Calculated properties

When a sheet of In2TeSe is calculated with DFT-r2SCAN (remark: doubtful), the electron affinity χ is 4.39 eV.
We ran DFT-PBE on monoclinic PtPd2NiGe4 (Pm, #6) (under biaxial strain of +1% in the (001) plane) and found that its distance from Pd to its farthest first-shell neighbor is 3.004 Å and its lattice strain perpendicular to the (001) planes is -1.125 %.
We ran DFT-r2SCAN on Heusler TiFe2Sn (applied [001]–[110] shear of +3.38%) and found that its calculated Eg^dir is 0.337 eV.
We ran GFN1-xTB (tight binding) on hexagonal ordered Sn0.5Ge0.5 (P6_3mc, #186) (under uniaxial strain of -0.8% in the [11-20] direction) and found that its strain energy Es is 0.387 meV/atom and its σ (uniaxial, tension positive) is -0.544 GPa.
We ran DFT-PBE on a sheet of SnSiF8 and found that its nearest-neighbor distance averaged over all atoms is 1.768 Å, its vertical height h between the lowest and highest atoms is 3.782 Å, its a-axis length is 5.496 Å and its Si-site bond length averaged over the 6 nearest neighbours is 1.732 Å.
We ran rSCAN on trigonal TiGeSi2O8 (P3m1, #156) (pressure: 5 GPa) and found that its orientationally averaged effective hole mass (harmonic average) is 1.846 m_0.
When tetragonal niobium monoarsenide (I4_1md, #109) is calculated with DFT-PBEsol, the atomic volume is 17.2 Å3/atom. In experiments on NbAs (I41md), the volume is 17.39 Å³/atom (diffraction).
When orthorhombic HfZr2NbO8 (Amm2, #38) is calculated with SevenNet-l3i5 (machine-learned potential), the lowest optical-branch frequency at the BZ center (negative for an imaginary mode) is 62.39 cm-1.
We ran DFT (LDA) on NbSnTe4 (P2/m) and found that its calculated VBM–CBM gap is 0.00 eV.
We ran MACE-MPA-0 (machine-learned potential) on cubic HfTaReZn (F-43m, #216) and found that its lowest optical-branch frequency at the BZ center (negative for an imaginary mode) is 116.5 cm-1.
When orthorhombic ordered RbTa0.5Nb0.5O3 (Pmm2, #25) (pressure: 10 GPa) is calculated with HSE06@PBE, the calculated VBM–CBM gap is 3.75 eV.
We ran DFT-PBE on orthorhombic K3RbSeTe4 (Imm2, #44) (under biaxial strain of -1% in the (001) plane) (remark: doubtful) and found that its distance from Rb to its farthest first-shell neighbor is 3.765 Å.
When orthorhombic PtCo6CuAl8 (Pmmm, #47) is calculated with SevenNet-l3i5 (machine-learned potential), the atomic volume is 12.2 Å3/atom.
We ran SevenNet-l3i5+D3(BJ) (machine-learned potential) on orthorhombic CuGaSeTe (I2_12_12_1, #24) and found that its atomic volume is 24.3 Å3/atom.
We ran DFT-r2SCAN on orthorhombic In2GaP3 (Imm2, #44) (under uniaxial strain of -1.6% in the [001] direction) and found that its a-axis length is 4.079 Å, its b-axis lattice constant is 12.26 Å, its c-axis lattice parameter is 5.678 Å, its calculated density is 4.588 g cm⁻³, its nearest-neighbor distance averaged over all atoms is 2.425 Å and its shortest Ga–X distance (X in the first shell) is 2.357 Å.
We ran DFT-r2SCAN on L12 TaRh3 (Pm-3m) and found that its DOS within ~0.2 eV of EF is 0.491 states/eV per atom and its average Fermi velocity is 5.584 10⁵ m/s.
When monoclinic GeSi2O6 (C2, #5) is calculated with GLLB-SC, the CBM effective mass is 0.58 m_0.
We ran DFT-PBEsol on orthorhombic ordered CsCaCl1.5Br1.5 (Pmm2, #25) and found that its CBM effective mass is 0.35 m_0.
We ran DFT (LDA) on MnFeNi6 (P4/mmm) (+1.6% biaxial strain in the (001) plane) and found that its lattice strain perpendicular to the (001) planes is -1.922 %.
We ran Stillinger-Weber (force field) on Cd2Zn2S3Se (R3m) and found that its lowest optical-branch frequency at the BZ center (negative for an imaginary mode) is 30.98 cm-1.
We ran DFT-r2SCAN on Ca2TiZrO6 (P4/mmm) (at 4 GPa) and found that its atomic volume is 12.4 Å3/atom.
We ran PET-MAD-S 1.6 (machine-learned potential) on tetragonal NaAuS2 (I4_1/amd, #141) and found that its enthalpy of formation is -0.47 eV atom⁻¹.
When orthorhombic Na2NiVO4 (Imma, #74) is calculated with DFT-r2SCAN, the net magnetic moment μ is 0.38 μB per atom.
When spinel dicadmium stannate is calculated with HSE06@PBE, the calculated Eg^dir is 1.534 eV.